Calculated properties

[r2SCAN+rVV10] B19 WIr(001) surface (Pmma), film 19.2 angstroms in thickness (remark: doubtful: it includes the strain energy of another functional's geometry): surface formation energy = 3.04 J/m²
[r2SCAN meta-GGA] Ta2V3Rh (P63/mmc), Ti substituting for Ta, 1 in 12: unit cell dimension a = 4.984 Å, length of lattice vector c = 8.339 Å, average of the 16 shortest interatomic distances from the doping site = 2.973 Å, change in average atomic volume = -0.133 %
[AM05] Nb3Se4 (P6_3/m), niobium-site lanthanum, on 1 of 12 sublattice sites: average DOS within approximately ±0.4 eV of the Fermi level = 0.425 states/eV per atom
[DFT (PBEsol)] CuPtF6 (R-3): average DOS within approximately ±0.4 eV of the Fermi level = 0.395 states/eV per atom, degree of spin polarisation around EF = -81.73 %, largest local magnetic moment (spin contribution) = 0.660 μB
[HSE06 hybrid DFT] CuAlSnSe4 (Imma), copper-site cadmium, on 1 of 4 sublattice sites: computed largest energy gap near the Fermi level = 0.557 eV, computed energy gap between occupied and unoccupied states = 0.000 eV [measured: undoped CuAlSnSe4 (tetragonal): band gap 1.9 eV]
[PET-MAD-S 1.6 (machine-learned potential)] TaIr2Ga (I4/mmm): B0 = 242 GPa
[DFT (PBEsol)] BaS2 (C2/c): atomic volume = 28.2 Å³/atom [measured: volume 29.04 Å³/atom (diffraction)]
[LAK] In3GaSb4 (P-4m2), neutral missing indium atom (site 1 of 2), relative to the pure elements, supercell of 32 atoms (remark: doubtful: it includes the strain energy of another functional's geometry): E_f = 2.08 eV
[r2SCAN meta-GGA] TiV5Mn4(101) surface (P4/mmm), film 11.2 angstroms in thickness: average DOS within approximately ±0.2 eV of the Fermi level = 0.724 states/eV per atom
[r2SCAN meta-GGA] Sc2Pd8Te (P4/mmm): average DOS within approximately ±0.4 eV of the Fermi level = 0.292 states/eV per atom
[MACE-MPA-0 (machine-learned potential)] HfNb2C3 (P-3m1) (remark: without LO-TO splitting): highest-frequency Γ mode without LO–TO splitting = 630 cm^-1
[r2SCAN meta-GGA] HfTiInN (P-3m1), (10-10) surface, 8.2 Å film: average nearest-neighbor distance = 2.332 Å, film thickness t from the outermost nuclear positions = 7.634 Å, minimum nearest-neighbour distance = 2.008 Å
[r2SCAN+SOC] TaRh3(0001) surface (P6_3/mmc), film 8.8 angstroms in thickness: average DOS within approximately ±0.2 eV of the Fermi level = 1.180 states/eV per atom
[optB88-vdW] Mn6Ge2P (P-62m): average DOS within approximately ±0.4 eV of the Fermi level = 0.841 states/eV per atom, degree of spin polarisation around EF = 41.12 %, largest local magnetic moment (spin contribution) = 2.565 μB
[GW (G0W0 from PBEsol)] K6H4ClF (C2/m): computed E_gap = 5.91 eV
[DFT (PBEsol)] ScPt4Au (F-43m): highest zone-center phonon frequency of the computed cell = 281.5 cm^-1, Voigt-Reuss-Hill Poisson ratio ν_VRH = 0.327, polycrystalline P-wave velocity = 4.370 km/s, polycrystalline transverse sound velocity = 2.217 km/s, Debye temperature derived from elastic moduli = 289.1 K
[DFT-LDA] MnFe4Ni (Amm2), (010) surface, 5.7 Å film: vacuum work function = 3.94 eV
[r2SCAN meta-GGA] HfGa2Al3 (P-4m2): atomic volume = 17.8 Å³/atom
[r2SCAN+D3(BJ)] CuCl4 (C2/m): crystal density = 2.658 g/cm^3, average nearest-neighbor distance = 2.142 Å, unit cell dimension a = 6.427 Å, unit-cell parameter b = 12.83 Å, length of lattice vector c = 6.394 Å, β (conventional cell) = 103.3 deg
[SevenNet-0 (machine-learned potential)] LiAlSiGeO6 (P2): formation energy per atom = -2.48 eV per atom
[optB86b-vdW] BaCa3Pd (I4mm), neutral Ca-on-Ba antisite, 25-atom cell, from the pure elements (remark: doubtful: it includes the strain energy of another functional's geometry): E_f = 0.07 eV
[N12] TiV2Ir (P4_2/mmc), neutral missing titanium atom, 32-atom supercell: average DOS within approximately ±0.4 eV of the Fermi level = 0.960 states/eV per atom
[OFR2] Ca3Mg2Au3 (P-31m), neutral missing calcium atom, 48-atom supercell: average DOS within approximately ±0.4 eV of the Fermi level = 0.515 states/eV per atom
[r2SCAN meta-GGA] Ta2V3W (R-3m), neutral O interstitial, 24-atom cell: maximum host-atom displacement Δr_max = 0.212 Å